Calculated properties

Task: estimate the HSE12 result for trigonal BaSiV2O8 (P-3m1).
Answer: calculated direct band gap 4.941 eV

Q: What does HISS give for monoclinic C12H9NOS2 (P21/c) (under 1 GPa pressure)?
A: The calculated direct band gap is 3.828 eV and the hole effective mass m_h* harmonically averaged over directions is 1.630 m₀.

Task: estimate the PBEsol0 result for orthorhombic Pb4SSeTe2 (Imma) (sheared by +4.5% between the [010] and [001] axes).
Answer: calculated direct band gap 1.250 eV

Task: estimate the DD-r²SCANH result for orthorhombic AuS2Cl (C2221) (uniaxial [100] strain of +1%, laterally clamped).
Answer: calculated direct band gap 2.054 eV and median energy of optical transitions 3.529 eV

Q: What does TASK give for tetragonal LuBaTe2Br (P4/mmm)?
A: The calculated direct band gap is 2.451 eV.

Q: What does HSE06 hybrid DFT give for monoclinic Al2CdO4 (P21/m) (+2% (001) biaxial strain)?
A: The calculated direct band gap is 4.319 eV.

Q: What does HSE12s give for rhombohedral CaTe (R-3m)?
A: The calculated direct band gap is 3.017 eV and the hole effective mass m_h* harmonically averaged over directions is 0.649 m₀.

Task: estimate the r2SCAN meta-GGA result for tetragonal AgScBa2O4 (P4/mmm).
Answer: calculated direct band gap 2.453 eV

Task: estimate the DFT (PBEsol) result for Mg2PbZn2Te5 (I-4m2) (on the lattice of Mg2CdZn2Te5).
Answer: calculated direct band gap 1.438 eV

Task: estimate the HSE06 hybrid DFT result for orthorhombic ZnCdBeSe3 (Imm2) (uniaxial strain ε = -3.6% along [010]).
Answer: calculated direct band gap 2.250 eV, strain energy 8.014 meV/atom and σ (uniaxial, tension positive) -3.083 GPa

Task: estimate the HISS result for FeSi-type RuSi (P213).
Answer: calculated direct band gap 1.093 eV
In experiments on it, the band gap is 0.31 eV (activated resistivity).

Q: What does HSE06 hybrid DFT give for orthorhombic AlIn4P4Sb (Imm2)?
A: The calculated direct band gap is 0.993 eV.